Simulation summary

SevenNet-l3i5 (machine-learned potential) predicts that MgTiInC (P-6m2) has a bulk modulus of 70 GPa.
vdW-DF-cx predicts that HfPd2Te4Se2 (P3m1) (biaxial ε_∥ = +0.8%, (0001) plane) has a calculated band gap of 0.00 eV.
PET-OMat-S (machine-learned potential) gives Rb2CdSnBr6 (P4/mmm) a formation energy of -1.32 eV per atom.
DFT-PBEsol gives TaNb5C6 (P-6) (biaxial ε_∥ = +1%, (0001) plane) a calculated band gap of 0.00 eV.
DFT-r2SCAN predicts that Mg2FeNi3O8 (R-3m) has a net magnetic moment of 0.57 μB per atom.
optB88-vdW gives CuAlI3Br (Cm) a mean electron effective mass of 0.65 electron masses.
DFT-PBEsol predicts that Fe3GaB (Pm-3m) (spin-restricted) (remark: doubtful) has a density of states within about 0.4 eV of the Fermi level of 1.513 states/eV per atom.
r²SCAN+rVV10 predicts that BiSI (Pnma) (on the lattice of BiSBr) has a calculated smallest direct gap of 1.978 eV. In experiments on unstrained BiSI (Pnma), the smallest direct gap is 1.63 eV (room-temperature photoluminescence peak).
DFT (LDA) predicts that MgZnO2 (Cm) has a mean electron effective mass of 0.25 electron masses.
DFT-PBEsol gives TiNb2MoN4 (P3m1) (biaxial ε_∥ = +0.5%, (11-20) plane) a volume of 10.3 Å³ per atom.
vdW-DF-cx predicts that AlBNSb (P-6m2) has a lowest optical phonon at the zone centre (negative if imaginary) of -279.5 cm⁻¹.
DFT-r2SCAN predicts that Fe2Co3Ni3 (Fmmm) has a formation energy of -0.08 eV per atom.